Computed values

According to DFT (PBEsol), cubic SrF2 [Fm-3m, #225] (-0.75% biaxial strain in the (001) plane) has a ρ_calc of 4.390 g/cm3, a mean NN distance of 2.490 Å, a d_min(F–first shell) of 2.490 Å, a longest F bond length in the first coordination shell of 2.490 Å and a relative change in the (001) interplanar spacing of 0.572 %. Measurements on unstrained SrF2 (Fm-3m) find a density of 4.24 g/cm³ (theoretical full density).
At the DFT (PBE) level, CdCl2 [I-42d, #122] shows a ρ_calc of 2.947 g/cm3, a mean NN distance of 2.510 Å, a lattice parameter along the a axis of 6.043 Å, a lattice parameter c of 11.32 Å and an average Cd-site bond length (4 nearest neighbors) of 2.510 Å. Experimentally, CdCl2 (R-3m) has a density of 4 g/cm³ (298 K).
According to DFT (PBEsol), AuCu4In3 [P-6m2, #187] has a ρ_calc of 9.634 g/cm3, a mean NN distance of 2.615 Å, a lattice parameter along the a axis of 3.016 Å, a lattice parameter c of 17.40 Å and an average Cu-site bond length (12 nearest neighbors) of 2.791 Å.
At the DFT (PBE) level, ordered MgS0.8Se0.2 [R3m, #160] shows a ρ_calc of 2.290 g/cm3, a mean NN distance of 2.476 Å, a lattice parameter along the a axis of 4.069 Å, a lattice parameter c of 49.89 Å and an average Mg-site bond length (4 nearest neighbors) of 2.493 Å.
According to DFT (PBEsol), cubic SnTe has a ρ_calc of 6.621 g/cm3, a mean NN distance of 3.138 Å, a lattice parameter along the a axis of 6.275 Å and an average Sn-site bond length (6 nearest neighbors) of 3.138 Å. In the lab, it shows a density of 6.5 g/cm³ and a = 6.313 Å (300 K).
According to DFT (PBE), MoSi [Cmmm, #65] has a ρ_calc of 7.112 g/cm3, a mean NN distance of 2.534 Å, a lattice parameter along the a axis of 3.287 Å, a b-axis lattice constant of 4.568 Å, a lattice parameter c of 3.857 Å and an average Mo-site bond length (12 nearest neighbors) of 2.779 Å.
According to r2SCAN+D3(BJ), PbSnAs2 [R3m, #160] has a ρ_calc of 5.871 g/cm3, a mean NN distance of 2.647 Å, a lattice parameter along the a axis of 4.142 Å, a lattice parameter c of 27.16 Å and an average Sn-site bond length (4 nearest neighbors) of 2.642 Å.
According to DFT-LDA, W2B [I4/mcm, #140] has a ρ_calc of 17.63 g/cm3, a mean NN distance of 2.357 Å, a lattice parameter along the a axis of 5.497 Å, a lattice parameter c of 4.719 Å and an average W-site bond length (15 nearest neighbors) of 2.733 Å. Experiment gives it a density of 17.09 g/cm³ (tetragonal, theoretical (X-ray) density) and a = 5.564, c = 4.74 Å (tabulated value quoted from Samsonov et al.).
According to rev-vdW-DF2, SnBi2Se2Te2 [R3m, #160] has a ρ_calc of 7.223 g/cm3, a mean NN distance of 2.983 Å, a lattice parameter along the a axis of 4.311 Å, a lattice parameter c of 40.70 Å and an average Bi-site bond length (6 nearest neighbors) of 3.129 Å.
At the DFT (PBEsol) level, Ag3P [P6_3/mmc, #194] shows a ρ_calc of 8.664 g/cm3, a mean NN distance of 2.552 Å, a lattice parameter along the a axis of 4.459 Å, a lattice parameter c of 7.893 Å and a first-shell ⟨d⟩ at the Ag site of 2.985 Å.
According to DFT (r2SCAN), ordered Si1.5Ge0.5Ta [F222, #22] has a ρ_calc of 8.795 g/cm3, a mean NN distance of 2.528 Å, a lattice parameter along the a axis of 3.140 Å, a b-axis lattice constant of 4.892 Å, a lattice parameter c of 25.51 Å and an average Ta-site bond length (6 nearest neighbors) of 2.734 Å.
According to DFT (r2SCAN), Sb2O5 [P21/c] has a ρ_calc of 6.706 g/cm3, a mean NN distance of 1.939 Å, a lattice parameter along the a axis of 9.793 Å, a b-axis lattice constant of 4.848 Å, a lattice parameter c of 7.208 Å and a β (conventional cell) of 110.5 °. In experiments on Sb2O5 (C2/c), the density is 6.7 g/cm³.
At the DFT (PBEsol) level, Pt3IrAl4 [R3] shows a ρ_calc of 12.84 g/cm3, a mean NN distance of 2.564 Å, a lattice parameter along the a axis of 6.883 Å, a lattice parameter c of 8.375 Å and an average Ir-site bond length (7 nearest neighbors) of 2.586 Å.
According to DFT (PBEsol), ordered AlSb0.5As0.5 [Ima2, #46] has a ρ_calc of 3.998 g/cm3, a mean NN distance of 2.522 Å, a lattice parameter along the a axis of 8.378 Å, a b-axis lattice constant of 8.387 Å and a lattice parameter c of 11.85 Å.
According to DFT (PBEsol), MgHg3Te4 [Pm] has a ρ_calc of 6.871 g/cm3, a mean NN distance of 2.806 Å, a lattice parameter along the a axis of 7.525 Å, a b-axis lattice constant of 4.600 Å, a lattice parameter c of 7.933 Å and a β (conventional cell) of 90.00 °.
According to DFT (PBEsol), ZnSnO3 [Pca2_1, #29] has a ρ_calc of 6.933 g/cm3, a mean NN distance of 2.019 Å, a lattice parameter along the a axis of 5.264 Å, a b-axis lattice constant of 8.028 Å, a lattice parameter c of 5.262 Å and an average Zn-site bond length (5 nearest neighbors) of 2.111 Å.
According to DFT (PBEsol), elpasolite Cs2NaScBr6 [Fm-3m, #225] has a ρ_calc of 4.073 g/cm3, a mean NN distance of 2.902 Å, a lattice parameter along the a axis of 10.99 Å and an average Br-site bond length (2 nearest neighbors) of 2.747 Å. Experiment gives Cs2NaScBr6 (Fm-3m) a = 11.07 Å (elpasolite (cubic K2NaAlF6 type), powder X-ray diffraction).
At the rev-vdW-DF2 level, GeCdSeTe [P-6m2] shows a ρ_calc of 5.133 g/cm3, a mean NN distance of 2.701 Å, a lattice parameter along the a axis of 4.703 Å, a lattice parameter c of 13.23 Å and an average Cd-site bond length (3 nearest neighbors) of 2.758 Å.
According to r2SCAN+D3(BJ), SnPtSe4 [P2/m] has a ρ_calc of 7.369 g/cm3, a mean NN distance of 2.552 Å, a lattice parameter along the a axis of 5.759 Å, a b-axis lattice constant of 3.781 Å, a lattice parameter c of 6.518 Å and a β (conventional cell) of 91.20 °.
According to DFT (PBE), CaMnSe3 [I4/m, #87] (+1.5% biaxial strain in the (110) plane) (remark: not the ground state; doubtful: the cells may differ in a second way, such as a distortion that only some of them made, so their differences needn't come from the stated change) has a ρ_calc of 4.805 g/cm3, a mean NN distance of 2.607 Å, a d_min(Mn–first shell) of 2.390 Å, a longest Mn bond length in the first coordination shell of 2.450 Å and a relative change in the (110) interplanar spacing of -0.598 %.
At the DFT (PBE) level, Ga4Bi3P [P-43m, #215] shows a ρ_calc of 6.495 g/cm3, a mean NN distance of 2.589 Å, a lattice parameter along the a axis of 6.210 Å and an average Bi-site bond length (4 nearest neighbors) of 2.764 Å.
At the DFT (PBEsol) level, GaAl2Sb3 [I-4m2, #119] shows a ρ_calc of 4.650 g/cm3, a mean NN distance of 2.662 Å, a lattice parameter along the a axis of 4.356 Å, a lattice parameter c of 18.41 Å and an average Sb-site bond length (4 nearest neighbors) of 2.664 Å.
According to PBE+D3(BJ), TiCl4 [P2/c, #13] has a ρ_calc of 2.561 g/cm3, a mean NN distance of 2.258 Å, a lattice parameter along the a axis of 6.091 Å, a b-axis lattice constant of 7.184 Å, a lattice parameter c of 5.910 Å and a β (conventional cell) of 108.0 °. In experiments on TiCl4 (P21/c), the density is 2.0279 g/cm³ (solid at the triple point).
According to DFT (r2SCAN), Al3P2As [Cm] has a ρ_calc of 2.837 g/cm3, a mean NN distance of 2.383 Å, a lattice parameter along the a axis of 14.53 Å, a b-axis lattice constant of 3.910 Å, a lattice parameter c of 9.329 Å and a β (conventional cell) of 105.7 °.
According to DFT (r2SCAN), Hg3SeTe2 [Imm2, #44] has a ρ_calc of 7.725 g/cm3, a mean NN distance of 2.741 Å, a lattice parameter along the a axis of 4.570 Å, a b-axis lattice constant of 13.70 Å, a lattice parameter c of 6.426 Å and an average Hg-site bond length (4 nearest neighbors) of 2.794 Å.
At the PBE+D3(BJ) level, ReSSe [P-6m2, #187] shows a ρ_calc of 9.210 g/cm3, a mean NN distance of 2.467 Å, a lattice parameter along the a axis of 3.164 Å, a lattice parameter c of 12.37 Å and an average Re-site bond length (6 nearest neighbors) of 2.467 Å.
According to DFT (PBEsol), BaFeSn2O6 [P4/mmm] has a ρ_calc of 6.579 g/cm3, a mean NN distance of 2.172 Å, a lattice parameter along the a axis of 4.061 Å, a lattice parameter c of 8.060 Å and an average Fe-site bond length (12 nearest neighbors) of 2.809 Å.
According to DFT (PBEsol), rutile WO2 [P42/mnm] has a ρ_calc of 10.85 g/cm3, a mean NN distance of 1.968 Å, a lattice parameter along the a axis of 4.965 Å, a lattice parameter c of 2.681 Å and an average W-site bond length (6 nearest neighbors) of 2.018 Å. In the lab, WO2 (MoO2 type, monoclinic, P21/c) shows a density of 10.82 g/cm³ (X-ray).
According to DFT (PBE), InGaAl2P4 [P-42m, #111] has a ρ_calc of 3.400 g/cm3, a mean NN distance of 2.414 Å, a lattice parameter along the a axis of 5.622 Å, a lattice parameter c of 5.600 Å and an average P-site bond length (4 nearest neighbors) of 2.433 Å.
At the DFT (r2SCAN) level, ZrHfO4 [Pmmn] shows a ρ_calc of 8.307 g/cm3, a mean NN distance of 2.064 Å, a lattice parameter along the a axis of 3.581 Å, a b-axis lattice constant of 3.582 Å, a lattice parameter c of 10.40 Å and an average Hf-site bond length (4 nearest neighbors) of 2.058 Å.
At the DFT (PBEsol) level, tetragonal SrC2 [I4/mmm, #139] shows a ρ_calc of 3.337 g/cm3, a mean NN distance of 1.756 Å, a lattice parameter along the a axis of 4.056 Å, a lattice parameter c of 6.753 Å and an average Sr-site bond length (10 nearest neighbors) of 2.899 Å. In the lab, SrC2 (I4/mmm) shows a density of 3.2 g/cm³ (tetragonal) and a = 4.11 Å.
According to DFT (PBE), rock salt LaAs (+3% biaxial strain in the (001) plane) has a ρ_calc of 5.681 g/cm3, a mean NN distance of 3.070 Å, a d_min(As–first shell) of 3.070 Å, a longest As bond length in the first coordination shell of 3.191 Å and a relative change in the (001) interplanar spacing of -0.899 %.